Simulation summary

DFT (LDA) run on Cd3 S3 Te1 Zn1 (space group P3m1), -3% equibiaxial strain in (0001) finished: average volume per atom = 24.1 Å^3/atom
DFT-PBEsol run on WAl5 (space group P6322) finished: average volume per atom = 15.1 Å^3/atom
BEEF-vdW run on Zr2Nb2CoIrSi4 (space group C222) finished: average volume per atom = 16.4 Å^3/atom
DFT-r2SCAN run on As2 Be2 Sr1 (space group I4/mmm) finished: average volume per atom = 18.6 Å^3/atom
MS0 run on Al1 Ga1 Pt2 Sr1 (space group I-4m2) finished: average volume per atom = 19.7 Å^3/atom
r2SCAN-L run on Hf2 In1 Li1 (space group P4/mmm) finished: average volume per atom = 19.7 Å^3/atom
rVV10 run on Br3 Cl1 S4 Ti2 (space group P1) finished: average volume per atom = 23.7 Å^3/atom
r2SCAN+SOC run on ScZrCu4Ga2 (space group P-6m2) finished: average volume per atom = 15.1 Å^3/atom
EAM (force field) run on Al2 Co2 Ti1 (space group I4/mmm) (remark: doubtful: it relaxed to a cell whose proportions differ from the given one's by over 8%) finished: average volume per atom = 14.4 Å^3/atom
DFT-PBEsol run on Mo2 O6 Ti1 V1 (space group R3) (remark: doubtful: it relaxed to a cell whose proportions differ from the given one's by over 8%) finished: average volume per atom = 10.2 Å^3/atom
r2SCAN+D3(BJ)-ATM run on Au2 Ba1 O4 (space group I4_1/a), uniaxial [001] strain of -1.2% finished: average volume per atom = 15.2 Å^3/atom; vs lab value: unstrained Au2 Ba1 O4 (I41/a): volume 15.14 Å³/atom (diffraction)
PET-OMAD-S (machine-learned potential) run on Be2 Ru1 (space group P6_3/mmc) finished: average volume per atom = 9.4 Å^3/atom
DFT-PBEsol run on YAgSn2S4 (space group P2/m), -1% uniaxial strain along [001] finished: average volume per atom = 22.2 Å^3/atom
vdW-DF2 run on La1 Pt4 Sr1 (space group C2/m) finished: average volume per atom = 25.7 Å^3/atom
r2SCAN+D3(BJ) run on chlorine monofluoride (ClF) (space group P2_1/c), under an applied pressure of 1.5 GPa finished: average volume per atom = 16.8 Å^3/atom
SevenNet-0 (machine-learned potential) run on Sr2AgCuAs2 (space group P-6m2) finished: average volume per atom = 24.3 Å^3/atom
DFT (LDA) run on Rb1 Sc1 Te2 (space group R-3m), uniaxial [1-100] strain of +1% finished: average volume per atom = 31.6 Å^3/atom
PET-OMat-S (machine-learned potential) run on Ge2 P1 W6 (space group P-62m) finished: average volume per atom = 15.1 Å^3/atom
rSCAN run on SnGeO4 (space group Cmmm) finished: average volume per atom = 10.7 Å^3/atom
PET-OMat-S (machine-learned potential) run on Ge3 Ru2 (space group P-4c2), +1.5% equibiaxial strain in (001) finished: average volume per atom = 15.9 Å^3/atom; vs lab value: unstrained Ge3 Ru2 (P-4c2): volume 14.76 Å³/atom (diffraction)
DFT (LDA) run on Na2BrCl (space group P4/mmm) finished: average volume per atom = 22.5 Å^3/atom
r2SCAN+D3(BJ) run on Cs2 Hg1 Na2 Sb2 (space group R-3m) finished: average volume per atom = 43.7 Å^3/atom
DFT-PBEsol run on Al2 Mo1 (space group Pmmn) finished: average volume per atom = 15.2 Å^3/atom
SCAN run on Al1 N2 Sc1 (space group P4/mmm), -2.4% equibiaxial strain in (001) finished: average volume per atom = 9.7 Å^3/atom